intermetallic La3NiIr2Zn3 (space group P-62m, hexagonal)
functional: PET-OMat-S (machine-learned potential)
elastic stiffness c44: 37.91 GPa
ω_max(Γ) of the simulation cell: 166.1 cm^-1
excess enthalpy over a mechanical mixture of P-62m LaIrZn and P-62m LaNiZn: -22.58 meV/atom
Hill-averaged Poisson ratio: 0.350
polycrystalline longitudinal elastic wave velocity vl: 3.623 km s⁻¹
vt (polycrystal): 1.741 km s⁻¹

indium tin selenide InSn3Se4 (space group P4/mmm, tetragonal), (110) facet, 14.8 Å film
functional: DFT-r2SCAN
remark: doubtful: the k-mesh, or the interpolation on it, may be too coarse
mean density of states in a window of roughly ±0.2 eV centred on EF: 0.226 states/eV per atom

ordered InP0.6As0.4 (space group R-3m, rhombohedral)
functional: SevenNet-0 (machine-learned potential)
cell volume per atom: 22.1 A^3/atom

GdPd2SiGe (space group Cmcm, orthorhombic)
functional: BEEF-vdW
remark: doubtful: it includes the strain energy of another functional's geometry
enthalpy of formation: -0.79 eV per atom

intermetallic Ti3Fe2Ga (space group P4/mmm, tetragonal), (101) facet, 8.3 Å film
functional: mBEEF
mean density of states in a window of roughly ±0.2 eV centred on EF: 0.588 states/eV per atom

palmierite-type Ba3V2O8, tellurium replacing vanadium (Te_{V}), 12.5% Te
functional: DFT-HSE06
remark: doubtful: the cells may differ in a second way, such as a distortion that only some of them made, so their differences needn't come from the stated change
computed largest gap near EF: 2.472 eV
computed energy gap between occupied and unoccupied states: 2.027 eV
measured: undoped Ba3V2O8 (R-3m): band gap 3.8 eV (powder, diffuse reflectance)

yttrium aluminum telluride Y6AlTe2 (space group P-62m, hexagonal), neutral yttrium interstitial (Y_{i}), 27-atom cell, from the pure elements
functional: r²SCAN+SOC
remark: doubtful: it includes the strain energy of another functional's geometry
formation energy E_f: 2.37 eV

Nb3WAl2C2 (space group P3m1), neutral N interstitial, 32-atom cell, from the pure elements
functional: DFT-PBEsol
formation energy E_f: -1.33 eV

barium zinc oxide BaZnO2 (space group Pna2_1, orthorhombic)
functional: PBEsol+D3(BJ)
remark: doubtful: it includes the strain energy of another functional's geometry
enthalpy of formation: -2.18 eV per atom

strontium titanium niobium oxide SrTi2Nb2O6 (space group P4/mmm, tetragonal), neutral titanium antisite on the niobium site (Ti_{Nb}), 44-atom cell, from the pure elements
functional: DFT-HSE06
remark: doubtful: it includes the strain energy of another functional's geometry
formation energy E_f: -0.72 eV

perovskite MnTiO3, (100) facet, 10.6 Å film
functional: DFT-HSE06
remark: not the ground state; doubtful: the cells may differ in a second way, such as a distortion that only some of them made, so their differences needn't come from the stated change
computed electronic band gap: 3.02 eV

Zr3Ti2TaN6 (space group C2/m), (010) surface, 14.0 Å film
functional: r²SCAN+SOC
mean density of states in a window of roughly ±0.2 eV centred on EF: 0.420 states/eV per atom

KNa2SbCl6 (space group R3, rhombohedral), neutral vacant chlorine site (Va_{Cl}) (4-fold site), 30-atom cell
functional: DSH
remark: doubtful
computed largest gap near EF: 3.474 eV

Ca2Pd3AuGa4 (space group C222), Zn substituting for Ga (site 2 of 3), 1 in 12
functional: DFT-r2SCAN
remark: doubtful: this method may have relaxed the cell to another structure than the given one
mean density of states in a window of roughly ±0.4 eV centred on EF: 0.444 states/eV per atom

copper oxide Cu2O (space group Pn-3m, cubic), antimony replacing copper (Sb_{Cu}), 1 in 16
functional: DFT-PBEsol
remark: doubtful
total magnetic moment per cell: 0.284 μ_B
largest atomic spin magnetic moment: 0.030 μ_B

cesium telluride Cs2Te3 (space group Immm, orthorhombic), neutral vacant tellurium site (Va_{Te}) (4-fold site), 35-atom cell
functional: DFT-HSE06
remark: doubtful
total magnetic moment per cell: 2 μ_B

ordered Ga0.2Al0.8N (space group I-4, tetragonal)
functional: TASK
remark: doubtful
electron effective mass: 0.37 m_e

LaLu3Te2SeS (space group Pm, monoclinic)
functional: DFT-PBEsol
mean density of states in a window of roughly ±0.4 eV centred on EF: 0.401 states/eV per atom
Hill shear modulus: 34.99 GPa
E_Hill: 91.32 GPa
ω_max(Γ) of the simulation cell: 322.0 cm^-1
excess enthalpy over a mechanical mixture of P2/m La4Te2SeS and P2/m Lu4Te2SeS: 9.942 meV/atom
Hill-averaged Poisson ratio: 0.305

Hf3Ti2Se8Te2 (space group Cm)
functional: TASK
mean density of states in a window of roughly ±0.4 eV centred on EF: 0.226 states/eV per atom

potassium iron silver fluoride KFeAgF6 (space group C2, monoclinic), (100) facet, 8.8 Å film
functional: optB88-vdW
largest atomic spin magnetic moment: 4.013 μ_B

VCu3O6 (space group Cmc21), (100) surface, 7.9 Å film
functional: DFT-r2SCAN
avg. NN distance rNN: 1.787 angstrom
slab thickness d between the centres of the outermost atoms: 6.493 angstrom
minimum interatomic distance: 1.682 angstrom

La2Rh (space group R-3m), (11-20) surface, 4.2 Å film
functional: DFT-HSE06
mean density of states in a window of roughly ±0.2 eV centred on EF: 1.220 states/eV per atom

zinc arsenide ZnAs2 (space group P2_1/c, monoclinic), manganese replacing zinc (Mn_{Zn}) (site 1 of 2), 1 in 8
functional: PBEsol+DMFT
largest long-lived d-shell local moment in the paramagnetic state: 4.651 μ_B
maximum equal-time d-shell moment: 4.692 μ_B

MoRu3Ni2 (space group Amm2)
functional: DFT-PBEsol
unit-cell edge length a: 4.227 angstrom
b: 2.666 angstrom
cell parameter along the c axis: 13.61 angstrom
theoretical density: 11.18 g cm⁻³
avg. NN distance rNN: 2.579 angstrom
minimum interatomic distance: 2.554 angstrom